formula  symmetry  case  method  remark  result  lab value
Fe₃PtNi₄  C2/m, No. 12  -1.5% isotropic strain within the (010) plane  EAM (force field)  -  E_strain 2.486 meV atom⁻¹; average of the two in-plane principal stresses (tension taken as positive) -2.473 GPa  -
BaSrCl4  P4/mmm  -  LDA  -  C33 78.91 GPa; C44 12.33 GPa; Poisson's ratio (Hill) 0.350; polycrystalline longitudinal elastic wave velocity vl 4.351 km s⁻¹; transverse sound velocity vt of the polycrystalline aggregate 2.090 km s⁻¹; Debye temperature (elastic) 230.9 K  -
BaCrF₆  R3̄m, No. 166  ferromagnetic (0001) sheets with alternating magnetization  LDA  -  net magnetization 0.00 μB per atom  -
Mg₂Hg₃Te₅  I4̄m2, No. 119  +0.8% isotropic strain within the (001) plane  PBEsol  -  atomic volume 34.3 Å³/atom  -
TaP  I41md  +2% uniaxial strain along [001], other dimensions held  Hartree-Fock+SOC  -  E_strain 8.000 meV atom⁻¹; σ_uniaxial (tensile > 0) 8.861 GPa  -
Zr4CdC2As  P-6m2  -  LDA  -  density of states N(E) averaged over approximately EF ± 0.2 eV 0.634 states/eV per atom  -
CoTiF₆  Fm3̄m, No. 225  -  PBEsol  -  atomic volume 14.3 Å³/atom  -
Ta₂S₅  C2/c, No. 15  -  LDA  doubtful: it includes the strain energy of another functional's geometry  ΔEf -1.02 eV per atom  -
Nb₇Ir  R3̄m, No. 166  -  HSE06  -  calculated E_gap 0.00 eV  -
BaCu2Sb2  P4/nmm  -  r²SCAN  -  lattice constant a 4.686 Å; c-axis length 10.75 Å; mass density 7.144 g cm⁻³; mean nearest-neighbour (NN) spacing 2.839 Å  -
In2CN2O2  P63/mmc  -  r²SCAN  -  ΔEf -0.87 eV per atom  -
Y2Au3Si  Pmm2  -  MACE-MPA-0 (machine-learned potential)  -  B0 94 GPa  -
CuV₂O₆  P1̄, No. 2  -2.4% isotropic strain within the (001) plane  rMS-RPBEl  -  net magnetization 0.11 μB per atom  -
K₂Ti₄O₉  C2/m, No. 12  [010] axis strained uniaxially by -2.4%  PBEsol  -  atomic volume 13.1 Å³/atom  -
P₄SO₆  P2₁/c, No. 14  at 3 GPa  PET-OMat-S+D3(BJ) (machine-learned potential)  -  lowest optical-branch frequency at the BZ center (negative for an imaginary mode) 51.65 cm⁻¹  -
Pd₅PbAs  P4/mmm, No. 123  -0.8% isotropic strain within the (001) plane  r²SCAN  -  atomic volume 16.7 Å³/atom  -
Sc₄FeSeS₂  P2/m, No. 10  -  r²SCAN  -  Debye temperature (elastic) 452.6 K  -
Ta5Ga6  Cmmm  at 5 GPa  PBEsol  -  density of states N(E) averaged over approximately EF ± 0.4 eV 0.430 states/eV per atom  -
Zr3WN6  Cmc21  -  PET-OMAD-S (machine-learned potential)  -  lowest optical-branch frequency at the BZ center (negative for an imaginary mode) 86.39 cm⁻¹  -
AgCu4CoSn2  Pmm2  -  optPBE-vdW  -  density of states N(E) averaged over approximately EF ± 0.2 eV 0.593 states/eV per atom; spin polarisation near the Fermi level -34.98 %; maximum spin magnetic moment on a single atom 0.812 Bohr magnetons  -
scheelite-type BaMoO₄  -  -  PBEsol  doubtful  directional harmonic mean hole mass ⟨1/mh*⟩⁻¹ 3.036 m0  -
TiCr2Ag9  P4/mmm  -  optPBE-vdW  -  density of states N(E) averaged over approximately EF ± 0.4 eV 0.592 states/eV per atom; spin polarisation near the Fermi level 20.54 %; maximum spin magnetic moment on a single atom 3.851 Bohr magnetons  -
B2 PbSe  -  -  PET-MAD-S 1.6 (machine-learned potential)  -  atomic volume 26.6 Å³/atom  PbSe (Fm-3m): volume 28.67 Å³/atom (298 K, diffraction)
TaPd₄  I4/m, No. 87  -  SOGGA11  -  atomic volume 15.5 Å³/atom  -
ZrTeS₂  Pm, No. 6  -  r²SCAN  -  density of states N(E) averaged over approximately EF ± 0.2 eV 0.036 states/eV per atom  -
Be2SnSiPAs3  P1  -  PET-OMat-S (machine-learned potential)  -  lowest optical-branch frequency at the BZ center (negative for an imaginary mode) 100.6 cm⁻¹  -
C₅H₁₀N₂S₂  C2/c, No. 15  -  HSE06+BSE  -  binding energy Eb of the lowest-energy direct exciton 1.785 eV; BSE refractive index at 589 nm 1.873  -
CoCr₂SnO₆  R3, No. 146  constrained to the MnCr₂SnO₆ lattice  BEEF-vdW  -  maximum spin magnetic moment on a single atom 2.850 Bohr magnetons  -
Ta5Al3  I4/mcm  -  SG4  doubtful: it includes the strain energy of another functional's geometry  ΔEf -0.20 eV per atom  -
Cd₆S₂SeTe₃  Cm, No. 8  +1% isotropic strain within the (001) plane  r²SCAN  -  largest Te–ligand distance in the first coordination shell 2.869 Å; strain perpendicular to the (001) plane -1.313 %  -
SrMoS₃  Pm3̄m, No. 221  -  MACE-MPA-0 (machine-learned potential)  -  atomic volume 21.9 Å³/atom  -
Cs₂SnPbSe₆  P1, No. 1  +1% isotropic strain within the (001) plane  HSE06  doubtful: it relaxed to a cell whose proportions differ from the given one's by over 8%  average electron effective mass 0.76 m0  -